Calculated properties

As measured, unstrained FePt (P4/mmm) has a volume of 13.80 Å³/atom (diffraction). According to PET-OMat-S (machine-learned potential), fct iron platinum (ε_biax = +0.5% in the (001) plane) has a volume of 13.0 Å³/atom. According to PBEsol, LiNiO2 [C2/m] (at 10 GPa) has a volume of 7.7 Å³/atom. According to LDA, TiTaSi4 [Amm2] (ε_biax = -0.75% in the (001) plane) has a volume of 13.9 Å³/atom. At the rev-vdW-DF2 level, ordered In0.5Ga0.5N [Pmmn] shows a volume of 13.2 Å³/atom. At the LDA level, CaIn2 [P63/mmc] shows a volume of 25.1 Å³/atom. According to PBEsol, VFeO3 [R32] has a volume of 9.8 Å³/atom. According to PBE, V2Co9Ni12C6 [Fm-3m] has a volume of 9.4 Å³/atom. Experimentally, AlSb (F-43m) has a volume of 28.86 Å³/atom (diffraction). According to revPBE, AlSb [Cmcm] has a volume of 24.8 Å³/atom.